First-principles data

Within BLYP, TiRh3 in Pm-3m (+3% uniaxial strain along [111]) is found to have a computed band-gap energy of 0.0 eV. In experiments on unstrained TiRh3 (Pm-3m), the band gap is 0 eV (a metal, no gap).
Within hybrid DFT (HSE06), tetragonal In$_3$GaP$_4$ in P$\bar{4}$m2 is found to have a computed band-gap energy of 1.6 eV. Experiment gives In0.75Ga0.25P (P63mc) a band gap of 1.6 eV (nanostructure, 10 K, photoluminescence assigned to band-to-band emission).
rhombohedral LaFeO3 in R-3c was studied in PBEsol+DMFT, where its computed band-gap energy equals 2.9 eV.
Within hybrid DFT (HSE06), orthorhombic KNaC$_2$N$_2$ in Pmc2$_1$ is found to have a computed band-gap energy of 7.1 eV.
Within hybrid DFT (HSE06), cubic Na$_8$Se$_3$O in Pm$\bar{3}$m is found to have a computed band-gap energy of 2.6 eV.
tetragonal LaAgZnGa$_2$ in I$\bar{4}$m2 was studied in HSE12+SOC, where its computed band-gap energy equals 0.0 eV.
Within evGW0@r²SCAN, rhombohedral PdPbF$_6$ in R$\bar{3}$ (+2% biaxial strain in the (0001) plane) is found to have a computed band-gap energy of 5.1 eV.
Within PBEsol0, tetragonal Cs$_3$KS$_2$ in P$\bar{4}$m2 is found to have a computed band-gap energy of 3.4 eV.
orthorhombic SrSnO$_2$ in Pmmn was studied in hybrid DFT (HSE06), where its computed band-gap energy equals 1.8 eV.
Within hybrid DFT (HSE06), PbSi3Ge4 in R3m (-2.25% biaxial strain in the (0001) plane) is found to have a computed band-gap energy of 0.0 eV.
Within hybrid DFT (HSE06), KNaLiAs in R3m is found to have a computed band-gap energy of 0.6 eV.
Mg4TaNbN6 in Cm (at 5 GPa) was studied in hybrid DFT (HSE06), where its computed band-gap energy equals 2.8 eV.
Within DFT (LDA), trigonal SrInAs in P3m1 is found to have a computed band-gap energy of 0.5 eV.
eta-Ti$_3$N$_2$ was studied in HISS, where its computed band-gap energy equals 0.0 eV.
Within DFT-PBEsol, β-cristobalite-type GeO2 in I-42d is found to have a computed band-gap energy of 3.8 eV. In the lab, GeO2 (rutile, P42/mnm) shows an optical gap of 5.35 eV (direct-allowed transition).
Hg4SSeTe2 in I-42m, No. 121 was studied in PBEsol0+SOC, where its computed band-gap energy equals 0.6 eV.